AgCuHgPbS$_4$ (space group I$\bar{4}$, no. 82)
functional: PBEsol
volume: 23.2 Å3/atom

chalcopyrite AgAlSe$_2$ (space group I$\bar{4}$2d, no. 122), +0.5% uniaxial strain along [001]
functional: HSE06
calculated energy gap: 2.32 eV
measured: unstrained AgAlSe2 (I-42d): band gap = 2.55 eV

SrAu2GeS2Se2 (space group P21212)
functional: PBEsol
calculated energy gap: 0.76 eV

C6H8N10O10 (space group P-1), +0.8% biaxial strain in the (010) plane
functional: rVV10
calculated E$_g$ (direct): 2.246 eV

Ru2NiAl3 (space group P4/mmm), +1.6% uniaxial strain along [001]
functional: MS-B86bl
volume: 13.0 Å3/atom

FeRh$_4$CuGa$_2$ (space group P4/mmm, no. 123)
functional: PET-OMat-S (machine-learned potential)
volume: 13.6 Å3/atom

ordered MgGe$_{0.5}$Sn$_{1.5}$O$_3$ (space group Cm, no. 8), on the lattice of Mg2CdSn3O6
functional: HSE06
calculated E$_g$ (direct): 2.086 eV
orientationally averaged effective hole mass (harmonic average): 2.239 m0

RbNa$_2$Bi (space group Fm$\bar{3}$m, no. 225)
functional: M06
calculated energy gap: 0.80 eV

Zr$_4$NiGa (space group P4/mcc, no. 124), at 3 GPa
functional: WC
DOS near E$_F$ (about ±0.4 eV): 1.236 states/eV per atom

Pt$_2$NiPdSe$_8$ (space group P$\bar{1}$, no. 2)
functional: rVV10
bulk modulus: 60 GPa

CoTeBr (space group P2$_1$/m, no. 11)
functional: SCAN
orientationally averaged effective hole mass (harmonic average): 1.480 m0

CCl$_3$F$_3$Ge (space group C2/m, no. 12), +3% uniaxial strain along [100]
functional: SevenNet-l3i5+D3(BJ) (machine-learned potential)
volume: 22.5 Å3/atom

MoZr$_5$N$_5$ (space group C2/m, no. 12)
functional: PBEsol
volume: 12.5 Å3/atom

Sb (space group P6$_3$/mmc, no. 194)
functional: HSE06
remark: doubtful: it relaxed to a cell whose proportions differ from the given one's by over 8%
calculated energy gap: 0.00 eV
measured: Sb (amorphous): band gap = 0.1 eV

Mg$_3$CdHfO$_6$ (space group R3m, no. 160)
functional: PET-OMat-S (machine-learned potential)
VRH shear modulus G: 41.96 GPa
E$_{Hill}$: 112.2 GPa
elastic stiffness constant C$_{11}$: 197.0 GPa
elastic stiffness constant C$_{12}$: 106.1 GPa
elastic stiffness constant C$_{13}$: 59.27 GPa
elastic stiffness constant C$_{33}$: 194.8 GPa

MgSc$_5$Cu$_3$Ni$_3$ (space group Imm2, no. 44)
functional: MS-B86bl
remark: doubtful: it includes the strain energy of another functional's geometry
enthalpy of formation: -0.33 eV per atom

Ru$_4$Zn$_3$Sn (space group I4/mmm, no. 139)
functional: SevenNet-0 (machine-learned potential)
bulk modulus: 176 GPa

MgBe$_3$S$_3$Se (space group Pmm2, no. 25)
functional: PET-OMat-S (machine-learned potential)
volume: 17.1 Å3/atom

SrZrO3 (space group Pnma), +3% biaxial strain in the (100) plane, other dimensions held
functional: AM05
calculated energy gap: 3.45 eV

Ba$_3$NiO$_4$ (space group R$\bar{3}$c, no. 167), -0.5% biaxial strain in the (0001) plane
functional: PET-OMat-S (machine-learned potential)
strain energy E$_s$: 0.437 meV atom⁻¹
direction-averaged in-plane stress σ$_{ip}$ (positive for tension): -0.707 GPa

Ag$_4$SnSb (space group P4mm, no. 99)
functional: r²SCAN
calculated energy gap: 0.00 eV

RbAgHgTe$_2$ (space group I$\bar{4}$m2, no. 119)
functional: HSE06
enthalpy of formation: -0.55 eV per atom

ZrSi5C6 (space group P-4m2)
functional: PET-MAD-S 1.6 (machine-learned potential)
remark: doubtful: the cell is unstable against strain in DFT
elastic stiffness constant C$_{44}$: 88.97 GPa
ν (Hill average): 0.265
aggregate compressional wave velocity V$_P$: 9.544 km/s
polycrystalline shear wave velocity: 5.396 km/s
Debye temperature from elastic constants: 797.4 K

MnCr$_2$SiSe$_6$ (space group R3, no. 146), -1% biaxial strain in the (0001) plane
functional: LDA
magnetic moment per atom: 1.08 μB/atom

Nb$_2$Ir$_2$GaBi (space group I$\bar{4}$2d, no. 122), on the lattice of Nb2Co2GaBi
functional: HSE12s
elastic stiffness constant C$_{13}$: 300.7 GPa
elastic stiffness constant C$_{33}$: 472.6 GPa
elastic stiffness constant C$_{44}$: 107.0 GPa
ν (Hill average): 0.374
aggregate compressional wave velocity V$_P$: 5.861 km/s
polycrystalline shear wave velocity: 2.628 km/s

ilmenite-type MgGeO$_3$, -1.5% uniaxial strain along [1-100]
functional: LDA
calculated energy gap: 4.13 eV
measured: unstrained MgGeO3 (Pbca): optical gap = 5.68 eV (polycrystal, 295 K, diffuse reflectance)

In3GaAs3P (space group P4/mmm), +1.2% biaxial strain in the (001) plane
functional: r²SCAN
DOS near E$_F$ (about ±0.2 eV): 0.539 states/eV per atom
strain energy E$_s$: 3.178 meV atom⁻¹
direction-averaged in-plane stress σ$_{ip}$ (positive for tension): 1.956 GPa

MgPd4Zn2Ga (space group Amm2)
functional: BEEF-vdW
DOS near E$_F$ (about ±0.4 eV): 0.314 states/eV per atom

Zr2PdCu (space group P4/mmm), -1% uniaxial strain along [110]
functional: r²SCAN
DOS near E$_F$ (about ±0.2 eV): 1.036 states/eV per atom
⟨v$_F$⟩: 3.198 10⁵ m/s
strain energy E$_s$: 0.325 meV atom⁻¹
uniaxial stress σ (positive in tension): -0.797 GPa

Sr$_2$MgTe$_3$ (space group P$\bar{3}$m1, no. 164)
functional: LDA
orientationally averaged effective hole mass (harmonic average): 0.299 m0

Na2HgSiS3Se (space group Cm)
functional: PBEsol
mass per unit volume: 4.059 g/cc
mean distance to the closest neighbouring atom: 2.362 Å
unit-cell parameter a: 7.637 Å
unit cell dimension b: 7.716 Å
length of lattice vector c: 6.631 Å
interaxial angle β in the conventional cell: 109.7 °

isoferroplatinum (FePt$_3$), +1.6% biaxial strain in the (001) plane
functional: SevenNet-0 (machine-learned potential)
remark: not the ground state
strain energy E$_s$: 3.836 meV atom⁻¹
direction-averaged in-plane stress σ$_{ip}$ (positive for tension): 2.600 GPa